Calculated properties

| Compound | Space group | Theory | Calculated bandgap energy [eV] | observed |
|---|---|---|---|---|
| Sr3Pd2Cu | Pnma | r2SCAN | 0.00 | - |
| InAsSe | Pnma | evGW0 | 1.53 | - |
| lanthanum diselenide | P21/c | G0W0 with spin-orbit coupling | 0.83 | LaSe2 (P21/c): band gap 1.06 eV (film, optical transmission) |
| PuTa2Ru3 | P4/mmm | r2SCAN | 0.00 | - |
| germanium dioxide | Ibam | r2SCAN | 4.17 | GeO2 (rutile, P42/mnm): band gap 4.6 eV |
| Bi7RhGe8Te20 | P3m1 | r2SCAN+D4 | 0.65 | - |
| Bi2GeSe4 | R-3m | HSE06 | 0.90 | - |
| Y2Mo2O7 | Fd-3m | r2SCAN | 0.00 | - |